First-principles data

Experimentally, InAs (wurtzite, P63mc) has a band gap of 0.48 eV (nanostructure, 10 K, polarized photocurrent spectroscopy). When wurtzite InAs (uniaxially strained by +1% along [0001]) is calculated with HSE06, the computed smallest direct gap is 0.400 eV, the energy relative to the unstrained cell is 0.868 meV/atom and the uniaxial stress, positive in tension is 1.037 GPa. When Ga4In3P6As in Cm, no. 8 is calculated with LAK, the computed smallest direct gap is 1.899 eV. We ran LDA on ZnNa4P2 in R-3m, no. 166 and found that its computed smallest direct gap is 0.940 eV. We ran GW (G0W0 from HSE06) on wolframite-type TaScO4 (uniaxial ε_[010] = +2.4%, ε_⊥ = 0) and found that its computed smallest direct gap is 6.420 eV. We ran DD-RSH-CAM on CBr3F in Pnma, no. 62 (at p = 3 GPa) and found that its computed smallest direct gap is 6.062 eV. When B6PBi3Sb2 in P3m1, no. 156 (uniaxial ε_[1-100] = +2.4%, ε_⊥ = 0) is calculated with HSE06, the computed smallest direct gap is 0.392 eV, the energy relative to the unstrained cell is 6.756 meV/atom and the uniaxial stress, positive in tension is 5.120 GPa. We ran LDA on CdBa3O4 in Cmmm, no. 65 and found that its computed smallest direct gap is 1.660 eV. When Zn2SO4 in P2/c, no. 13 is calculated with r²SCAN+D3(BJ), the computed smallest direct gap is 3.724 eV. We ran DD-PBE0+SOC on CdK2SiTe4 in Fmm2, no. 42 (under biaxial strain of +1.5% in the (010) plane) and found that its computed smallest direct gap is 1.426 eV. We ran vdW-DF on C7H8N4Te in P21 (-3% biaxial strain in the (010) plane, other dimensions held) and found that its computed smallest direct gap is 1.583 eV. We ran HSE06 on Nb2Ca2O7 in C2/m, no. 12 (under biaxial strain of -1% in the (001) plane) and found that its computed smallest direct gap is 5.786 eV. Experimentally, BN (hexagonal (h-BN), P63/mmc) has a smallest direct gap of 6.45 eV (film, doped, 300 K, photocurrent excitation spectroscopy). We ran rev-vdW-DF2 on hexagonal BN (uniaxially strained by +1% along [1-100]) and found that its computed smallest direct gap is 3.482 eV. We ran LDA (VWN) on a sheet of InSe and found that its computed smallest direct gap is 1.449 eV. In the lab, unstrained Ca3SiO (Imma) shows a band gap of 0.87 eV (powder, diffuse reflectance). We ran HSEsol on Ca3SiO in Imma (+2% uniaxial strain along [100]) and found that its computed smallest direct gap is 0.488 eV. When GaCd2AuS4 in I-42m, no. 121 (at the lattice parameters of AgCd2GaS4) is calculated with SCAN0, the computed smallest direct gap is 2.192 eV. We ran RS-DDH on TaSr2NO3 in Immm, no. 71 and found that its computed smallest direct gap is 1.830 eV. We ran HSE06 on LuHO2 in P21/m and found that its computed smallest direct gap is 5.618 eV. When InBi2O4F in C2/m, no. 12 (under biaxial strain of -0.8% in the (001) plane) is calculated with HSE06, the computed smallest direct gap is 3.462 eV and the median energy of the optical transitions is 7.583 eV. We ran HSE06 on NaBaHgBi in F-43m (+1.5% biaxial strain in the (111) plane) and found that its computed smallest direct gap is 1.029 eV, its energy relative to the unstrained cell is 1.536 meV/atom and its mean in-plane stress, positive in tension is 0.579 GPa. We ran rev-vdW-DF2 on SnPtHfS6 in Cm, no. 8 and found that its computed smallest direct gap is 1.319 eV. We ran HSE06 on Cd6Zn3BeS2Te8 in P1, no. 1 and found that its computed smallest direct gap is 1.603 eV. When In4Ga2Se5S in P3m1 (+1.2% uniaxial strain along [1-100]) is calculated with B3PW91, the computed smallest direct gap is 1.426 eV. We ran GLLB-SC on AgLi3Sr4Te4F4 in I-42m, no. 121 (uniaxially strained by -2% along [110]) and found that its computed smallest direct gap is 3.893 eV. When C10H6S2 in P-1, no. 2 is calculated with LDA, the computed smallest direct gap is 2.525 eV. When Al2Ge2O7 in C2/m, no. 12 (at p = 9 GPa) is calculated with PBEsol, the computed smallest direct gap is 4.090 eV. We ran r2SCAN on Al2Zn2S2Se3 in P-3m1, no. 164 and found that its computed smallest direct gap is 1.232 eV. We ran r2SCAN on Bi2Si3O9 in P63/m, no. 176 (+1.5% biaxial strain parallel to (10-10), zero out-of-plane strain) and found that its computed smallest direct gap is 4.263 eV. We ran r²SCAN+D3(BJ) on HP1-SiS2 in P21/c (+2.4% shear strain between [010] and [100]) and found that its computed smallest direct gap is 3.615 eV. We ran PBEsol+D3 on B3AlN4 in Amm2, no. 38 and found that its computed smallest direct gap is 3.242 eV. We ran HSE06 on MoIn2O6 in I-42m, no. 121 and found that its computed smallest direct gap is 3.965 eV. We ran HISS on Al3Ga3InAs7 in R3m, no. 160 and found that its computed smallest direct gap is 1.566 eV. We ran MVS on MgSn2O3 in Pmn21, no. 31 and found that its computed smallest direct gap is 1.648 eV.